{"compound": "K2PoF6", "space_group": "P-31m", "method": "DFT-r2SCAN", "formation energy [eV per atom]": -2.7}
{"compound": "Cs2RbSbO3", "space_group": "P213, no. 198", "method": "DFT-r2SCAN", "bulk modulus [GPa]": 20, "shear modulus [GPa]": 10, "Young's modulus [GPa]": 25}
{"compound": "Ni3CdN", "space_group": "Pm-3m", "method": "PBEsol, quasi-harmonic to first order", "mean linear thermal expansion at 300 K by PBEsol [10⁻⁶/K]": 10.4, "mean linear thermal expansion from 300 to 1000 K by PBEsol [10⁻⁶/K]": 11.7, "mean Grüneisen parameter at 300 K by PBEsol": 1.91}
{"compound": "Rb2AgSbCl6", "space_group": "I4/m", "method": "r2SCAN+rVV10", "electron effective mass [electron masses]": 0.49}
{"compound": "BaSrBe4P4", "space_group": "P4/mmm", "method": "DFT-r2SCAN", "density [g/cm³]": 3.66, "energy above competing phases [meV/atom]": 2, "cohesive energy [eV/atom]": 4.10}
{"compound": "ZnAlPS", "space_group": "R3m, no. 160", "method": "DFT-PBE", "formation energy [eV per atom]": -0.7}
{"compound": "PtSnSe", "space_group": "R3, no. 146", "method": "DFT-r2SCAN", "volume [Å³ per atom]": 21}
{"compound": "NaSnTeI", "space_group": "P4/nmm, no. 129", "method": "derived from G0W0@r2SCAN", "calculated band gap by G0W0 [eV]": 0.83}
{"compound": "lithium tetrafluoroaurate", "space_group": "P21/c, no. 14", "method": "r2SCAN+rVV10", "formation energy [eV per atom]": -1.9}
{"compound": "Li2TiWO6", "space_group": "Pc, no. 7", "method": "DFT-r2SCAN", "density [g/cm³]": 5.47, "energy above competing phases [meV/atom]": 39, "cohesive energy [eV/atom]": 5.94}
{"compound": "platinum ditelluride", "space_group": "P-3m1, no. 164", "lab value": "plasma energy 3.43 eV (in the basal plane, at 10 K, from infrared reflectivity, on a single crystal)", "method": "DFT-r2SCAN", "plasma energy in r2SCAN [eV]": 3.55, "resistivity at 300 K of a square wire 8 nm wide in r2SCAN [μΩ cm]": 63.1, "phonon-limited resistivity at 77 K by Ziman's formula in r2SCAN [μΩ cm]": 6.42, "rise of the phonon-limited resistivity with temperature at 300 K in r2SCAN [% per K]": 0.35, "Drude lifetime of the electrons at 300 K in r2SCAN [fs]": 11.6, "ratio of the highest to the lowest resistivity by direction": 1.02}
{"compound": "SrGa3", "space_group": "I41/amd, no. 141", "method": "r2SCAN+rVV10", "volume [Å³ per atom]": 22}
{"compound": "Cs2Cd6As5", "space_group": "R3m, no. 160", "method": "DFT-r2SCAN", "density [g/cm³]": 5.62, "energy above competing phases [meV/atom]": 73, "cohesive energy [eV/atom]": 2.03, "states at Fermi level [per eV per atom]": 0.32}
{"compound": "Ga2Se5", "space_group": "P21", "method": "the Wannier-Mott model (on r2SCAN's masses and permittivity)", "radius of the exciton by the Wannier-Mott model [Å]": 9.9, "binding energy of the exciton by the Wannier-Mott model [eV]": 0.112}
{"compound": "Rb2Ga12Se13", "space_group": "P-6, no. 174", "method": "r2SCAN+rVV10", "density [g/cm³]": 4.21, "energy above competing phases [meV/atom]": 32, "cohesive energy [eV/atom]": 3.47}
{"compound": "CdSb2O6", "space_group": "P-31m, no. 162", "lab value": "optical gap 3.48 eV (at an unstated temperature, from a diffuse-reflectance Tauc plot, on a powder)", "method": "DFT-HSE06", "calculated band gap [eV]": 3.5}
{"compound": "PdSi5P4", "space_group": "I-4, no. 82", "method": "r2SCAN+rVV10", "lowest optical vibration [cm⁻¹]": 119, "highest vibration at Γ, with the longitudinal shift [cm⁻¹]": 521}
{"compound": "corundum-type Mg4Nb2O9", "method": "DFT-r2SCAN", "density [g/cm³]": 4.39, "energy above competing phases [meV/atom]": -16, "cohesive energy [eV/atom]": 6.02}
{"compound": "LuTiNbO6", "space_group": "Cm, no. 8", "method": "DFT-r2SCAN", "magnetic moment [μB per atom]": 0.0}
{"compound": "Be2B3P7O24", "space_group": "C222, no. 21", "method": "HSE06, on the structure from r2SCAN+rVV10, of the electrons alone, at long wavelengths", "refractive index in HSE06": 1.455, "birefringence in HSE06": 0.009}
{"compound": "Cs4Pd7H4", "space_group": "P-3m1", "method": "DFT-r2SCAN", "density [g/cm³]": 6.71, "energy above competing phases [meV/atom]": 37, "cohesive energy [eV/atom]": 2.92}
{"compound": "RuPdP4", "space_group": "P21", "method": "r2SCAN+rVV10", "magnetic moment [μB per atom]": 0.0}
{"compound": "LaAuBi2", "space_group": "P4/nmm, no. 129", "method": "r2SCAN+rVV10", "density [g/cm³]": 11.32, "energy above competing phases [meV/atom]": 52, "cohesive energy [eV/atom]": 3.99, "states at Fermi level [per eV per atom]": 0.32}
{"compound": "HgHCO3", "space_group": "P-1, no. 2", "method": "the Bethe-Salpeter equation (on r2SCAN's bands)", "binding energy of the lowest singlet exciton by the Bethe-Salpeter equation [eV]": 1.110, "height of the first bright exciton above the lowest singlet [meV]": 0.000, "separation of the lowest singlet from the first that isn't dark [meV]": 0.000, "total oscillator strength of the first bright exciton [per nm³]": 6.82, "best-polarised oscillator strength of the first bright exciton [per nm³]": 20.5, "height of the lowest singlet exciton above the lowest triplet [meV]": 736.3}